r2SCAN+U run on Ba₂CuF₆ (Cmce) finished: mean Bader charge on barium atoms = 1.73 e, mean Bader charge on copper atoms = 1.39 e, mean Bader charge on fluorine atoms = -0.81 e
r2SCAN meta-GGA run on Mg₃Ni₂Ga₉ (Immm) finished: E_f = -0.2 eV/atom
r2SCAN meta-GGA run on ZrIn3 (I4/mmm) finished: Fermi-level density of states = 0.28 per eV per atom
r2SCAN meta-GGA run on τ-Hf₂Co₂₁B₆ finished: mean atomic volume = 10 Å3/atom
r2SCAN meta-GGA run on AlB2-type YbB₂ finished: volume scaling exponent of the magnetic moment = -0.65, modulus of hydrostatic compression = 151 GPa; vs lab value: bulk modulus 182.2 GPa (hexagonal AlB2 type, powder, 300 K, synchrotron XRD in diamond anvil cell)
r2SCAN+U+rVV10 shifted to the HSE06 gap run on Co(AsF₆)₂ (P-1) finished: zero-frequency electronic refractive index = 1.49, high-frequency relative permittivity = 2.22, n(589 nm) = 1.50, long-wavelength birefringence = 0.003, birefringence at 589 nm = 0.003, Abbe no. = 76
HSE06 hybrid DFT run on C₁₂H₂₄MnN₁₀O₈ (P-1) finished: computed energy band gap = 3.5 eV
r2SCAN meta-GGA run on Hf₄GeC₃ (P6₃/mmc) finished: reflectivity (450 nm) = 46 %, reflectivity (550 nm) = 48 %, reflectivity (633 nm) = 51 %, reflectivity (650 nm) = 53 %
r2SCAN meta-GGA run on Ba₂AgZn₂ (C2/m) finished: interband part of Im ε(ω) at a photon energy of 0.5 eV = 79, interband part of Im ε(ω) at a photon energy of 0.75 eV = 52, interband part of Im ε(ω) at a photon energy of 1 eV = 35, interband part of Im ε(ω) at a photon energy of 1.25 eV = 25, interband part of Im ε(ω) at a photon energy of 1.5 eV = 18, interband part of Im ε(ω) at a photon energy of 2 eV = 8.7
r2SCAN meta-GGA run on Sr2ZnAl7 (P-4m2) finished: average interband ε₂ between 800 and 2500 nm = 26
r2SCAN meta-GGA run on Y₂Co₂Ag (Cmmm) finished: max. atomic-sphere spin moment ms = 1.49 μB
r2SCAN+U run on Rb₂NiRhF₆ (I4/mmm) finished: electron effective mass = 2.80 mₑ
r2SCAN+rVV10 run on Sn6SbSe3S2 (C2/m) finished: reflectivity (450 nm) = 64 %, reflectivity (550 nm) = 63 %, reflectivity (633 nm) = 59 %, reflectivity (650 nm) = 58 %
r2SCAN+U+rVV10 run on Tl₅MnBr₈ (C2) finished: average Bader volume per Tl atom = 30.3 Å3, average Bader volume per Mn atom = 14.1 Å3, average Bader volume per Br atom = 35.1 Å3
r2SCAN meta-GGA run on Yb₄Bi₃O₁₂ (P1) finished: Yb 5d PDOS per atom integrated over occupied states = 1.1, band center ε_5d − E_VBM of occupied Yb states = -3.60 eV, Yb 4f PDOS per atom integrated over occupied states = 13.1, band center ε_4f − E_VBM of occupied Yb states = -1.81 eV, Bi 6s PDOS per atom integrated over occupied states = 1.4, band center ε_6s − E_VBM of occupied Bi states = -8.64 eV
r2SCAN+rVV10 shifted to the HSE06 gap run on Ba₅Bi₂OTe (P4/mmm) finished: zero-frequency electronic refractive index = 2.86, high-frequency relative permittivity = 8.18, n(589 nm) = 3.33, long-wavelength birefringence = 0.068, birefringence at 589 nm = 0.289, direct absorption onset at α = 1 μm⁻¹ = 1.01 eV